Compound, Space group, System, Theory, Remark, Result, measured
Si2CGe, P3m1, -, DFT (PBE), doubtful: it includes the strain energy of another functional's geometry, E_f 0.38 eV atom⁻¹, -
Si, -, -, hybrid DFT (HSE06), -, calculated band gap 1.17 eV, "band gap = 1.12 eV (diamond cubic, 300 K, absorptance spectroscopy with Tauc analysis)"
Cd6SSe5, Cm, "Cl substituting for Se (site 2 of 5), 20% Cl", DFT (r2SCAN), -, a-axis lattice constant 22.60 Å; b 4.384 Å; c lattice constant 7.041 Å; mean distance between the dopant and its 4 nearest neighbours 2.767 Å; volume change per atom 2.634 %, -
ZrTiGeSi3(1 0 0) slab, C2, thickness t = 6.5 Å, DFT (PBE), -, DOS within ~0.2 eV of EF 0.585 states/eV per atom, -
WMo3Se8, P-6m2, "substitutional tin on the molybdenum site (site 1 of 2), 1 out of 9", PBE0, "doubtful: the moment doesn't fit the electron count, so bands are partly filled on this k-mesh", calculated HOMO-LUMO gap 0.000 eV; total spin moment per cell 0.500 Bohr magnetons; largest single-site spin moment (m_max) 0.250 Bohr magnetons, -
Ga3SbAs2, P3m1, "substitutional lead on the gallium site (next to 3 As and 1 Sb), 8.33% Pb substitution", DFT (PBE), -, a-axis lattice constant 4.246 Å; c lattice constant 10.34 Å; mean distance between the dopant and its 4 nearest neighbours 2.814 Å; volume change per atom 3.636 %, -
Na2LiGa3S3Se3, P31m, -, DFT (PBE), -, volume 20.1 Å³/atom, -
Si3C2Sn(11-20) slab, P3m1, thickness t = 7.0 Å, DFT (r2SCAN), -, DOS within ~0.2 eV of EF 0.149 states/eV per atom, -
In6Al2Sb5As3, C2, -, AM05, -, volume 31.1 Å³/atom, -
Lu2O3(0001) slab, P-3m1, thickness t = 11.3 Å, DFT (r2SCAN), doubtful: it includes the strain energy of another functional's geometry, surface formation energy 0.92 J/m^2, -
SnHgSe2, Cm, "2D slab, number of layers: 2", HSE06@PBE, -, calculated band gap 1.39 eV, -
ZnO, -, -, SevenNet-l3i5+D3(BJ) (machine-learned potential), -, volume 12.2 Å³/atom, "volume = 11.90 Å³/atom (293 K, diffraction)"
Li2SiMoTe6, Cm, "substitutional iodine on the tellurium site (site 2 of 5), 1 out of 18", DFT (PBE), -, a-axis lattice constant 12.93 Å; c lattice constant 7.366 Å; mean distance between the dopant and its 3 nearest neighbours 2.871 Å, -
In2GaAl3N6, P3m1, "substitutional selenium on the nitrogen site (site 6 of 6), 4.17% Se substitution", DFT (PBE), -, calculated largest energy gap near the Fermi level 1.119 eV; calculated HOMO-LUMO gap 0.000 eV, -
HfZrN, Pmn21, -, DFT (r2SCAN), -, DOS within ~0.2 eV of EF 0.416 states/eV per atom, -
PdNiSi4, R-3m, "neutral palladium-on-nickel antisite defect, 24-atom supercell", DFT (PBEsol), -, average outward movement of the atoms coordinating the defect site 0.085 Å; maximum displacement of a host atom from its unrelaxed position 0.099 Å, -
TiGeSi, C2/c, -, DFT (PBE), -, a-axis lattice constant 4.934 Å; b 8.476 Å; c lattice constant 4.997 Å; calculated density 5.422 g cm⁻³; mean nearest-neighbour (NN) spacing 2.590 Å; interaxial angle β in the conventional cell 119.4 deg, -
MgSn2Br6, P-31m, -, DFT (PBEsol), -, "orientationally averaged electronic relative permittivity εr,∞ 5.513; directionally averaged long-wavelength refractive index 2.348", -
CdZnTe2, P3m1, "substitutional thallium on the cadmium site, 1 out of 9", HSEsol, -, largest single-site spin moment (m_max) 0.149 Bohr magnetons, -
Mg2CdZnO4, P3m1, -, DFT (r2SCAN), -, volume 12.9 Å³/atom, -
Zr2Co2In(1 0 0) slab, P4/mbm, thickness t = 3.5 Å, PET-OMat-S (machine-learned potential), -, surface formation energy 1.52 J/m^2, -
TiWNi2(1 1 0) slab, P4/mmm, thickness t = 5.6 Å, r²SCAN+rVV10, -, DOS within ~0.2 eV of EF 0.955 states/eV per atom; DOS spin polarization near EF -5.23 %; largest single-site spin moment (m_max) 0.749 Bohr magnetons, -
zinc-blende GaP, F-43m, "(110) surface, 9.7 Å film", PET-OMat-S+D3(BJ) (machine-learned potential), -, surface formation energy 1.03 J/m^2, "surface energy = 1.9 J/m² (zinc-blende, (110) face)"
CoRh2CuAl8, Cmmm, -, SCAN, doubtful: it includes the strain energy of another functional's geometry, E_f -0.55 eV atom⁻¹, -
In4B2As3P3, P1, -, DFT (PBEsol), -, enthalpy of mixing ΔH_mix from the Imm2 end members In2BAs3 and In2BP3 -18.51 meV per atom, -
MgZn2Te3(11-20) slab, P3m1, thickness t = 6.7 Å, r²SCAN+rVV10, -, conduction band minimum below the vacuum level 3.49 eV, -
Fe2Si, Fmmm, -, DFT (PBEsol), -, net magnetization 0.75 μB/atom, -
BPS4, I-4, -, DFT (PBEsol), -, "orientationally averaged electronic relative permittivity εr,∞ 6.615; directionally averaged long-wavelength refractive index 2.572; extraordinary minus ordinary refractive index -0.018", -
Janus SnSSe, P3m1, "As substituting for S, 1 in 9", r²SCAN+D3(BJ), -, substitution energy 1.94 eV, -
Al2PAs, R3m, "neutral As vacancy, under +4.5% of biaxial strain in the (0001) plane ({111} on the underlying cubic axes), 28-atom cell, from the pure elements", r²SCAN+D3(BJ), doubtful: it includes the strain energy of another functional's geometry, ΔEf 4.99 eV, -
In2Al2SiO8, C2/m, -, PBE+D3, -, direction-averaged hole mass mh (harmonic mean) 2.470 mₑ, -
B4SbAs3, P-43m, -, DFT (PBEsol), -, E_f 0.12 eV atom⁻¹, -